DFT results

[optPBE-vdW] Cu2IrCoHf2Sc2 [P-4m2]: computed bandgap energy = 0.0 eV
[r2SCAN meta-GGA] BaLa2PdO5 [P4/mbm]: cell volume per atom = 16 Å^3/atom
[r2SCAN meta-GGA] Ca5Pb4Al intermetallic [P4/mmm]: bulk elastic modulus = 39 GPa
[GGA-PBEsol] ordered Sn0.5Ge0.5Bi2Se4 [R3m]: orientationally averaged effective hole mass (harmonic average) = 0.663 m_e, median energy of optical transitions = 2.431 eV
[r2SCAN meta-GGA] ordered Cd0.625Hg0.375S [P3m1], +0.8% biaxial strain parallel to (11-20): cell length a = 4.197 angstrom, lattice parameter c = 27.42 angstrom, D_calc = 5.689 g cm⁻³, mean nearest-neighbor separation = 2.559 angstrom, d_min(Hg–first shell) = 2.569 angstrom, maximum first-shell bond length around mercury = 2.582 angstrom
[r2SCAN meta-GGA] Ca2CoRh3 intermetallic [R-3m]: magnetization M = 0.4 μ_B/atom
[PET-MAD-S 1.6 (machine-learned potential)] ordered Ga0.6Al0.4P0.8As0.2 [R3m]: lowest Γ-point phonon frequency excluding acoustic modes (imaginary reported as negative) = 52.86 cm⁻¹
[r2SCAN+D4] As2SSe2 [C2/m], at 1 GPa (remark: doubtful): strong-absorption onset (α = 10 μm⁻¹) = 1.247 eV
[GGA-PBEsol] PbHfS3 [R3c], -2.4% biaxial strain in the (0001) plane, other dimensions held: conduction-band effective mass = 0.34 m_e
[r2SCAN meta-GGA] ruthenium gallium chloride (RuGaCl6) [R-3], +1.5% biaxial strain parallel to (0001): cell volume per atom = 21 Å^3/atom
[TM] ScAuAg intermetallic [P4/mmm]: formation energy from the elements = -0.5 eV atom⁻¹
[HSE06 hybrid DFT] lutetium scandium oxide (Lu2ScO2) [I4/mmm]: formation energy from the elements = -2.2 eV atom⁻¹
[GGA-PBEsol] CoLi5SeO2 [P4/mmm]: formation energy from the elements = -1.4 eV atom⁻¹
[MACE-MPA-0 (machine-learned potential)] rutile (TiO2): cell volume per atom = 11 Å^3/atom; vs experiment: volume = 10.41 Å³/atom (diffraction)
[HSE06 hybrid DFT] wolframite-type WMgO4: d_min(W–first shell) = 1.789 angstrom, maximum first-shell bond length around tungsten = 2.125 angstrom
[r2SCAN meta-GGA] scandium cesium molybdenum oxide (ScCsMo2O8) [P-3m1]: cell volume per atom = 20 Å^3/atom
[r2SCAN meta-GGA] USiS [P4/nmm], +2.4% biaxial strain parallel to (001) (remark: doubtful): energy difference ΔE with respect to the unstrained lattice = 15.94 meV per atom, mean in-plane stress (negative in compression) = 5.186 GPa
[GGA-PBEsol] Zr2Pr2O5S2 [I4/mmm], -3% biaxial strain parallel to (001): cell length a = 3.844 angstrom, lattice parameter c = 24.59 angstrom, D_calc = 5.562 g cm⁻³, mean nearest-neighbor separation = 2.251 angstrom, d_min(O–first shell) = 1.962 angstrom, maximum first-shell bond length around oxygen = 2.035 angstrom
[HSE06 hybrid DFT] Al4Ga2As5P [P3m1] (remark: doubtful: it includes the strain energy of another functional's geometry): formation energy from the elements = -0.6 eV atom⁻¹
[GGA-PBEsol] Sc5PtAu4 intermetallic [P4/mmm]: DOS near EF (about ±0.2 eV) = 0.770 states/eV per atom
[r2SCAN meta-GGA] zirconium cobalt palladium phosphide (Zr4CoPdP2) [Pm] (remark: doubtful: it includes the strain energy of another functional's geometry): formation energy from the elements = -1.0 eV atom⁻¹
[TM] titanium lead oxide (Ti3PbO) [Pm-3m]: magnetization M = 0.5 μ_B/atom
[r2SCAN meta-GGA] Ti5MnRh4 intermetallic [P4/mmm]: cell volume per atom = 14 Å^3/atom
[HSE06 hybrid DFT] titanium ruthenium iron germanide (TiRuFeGe) [F-43m]: computed bandgap energy = 1.4 eV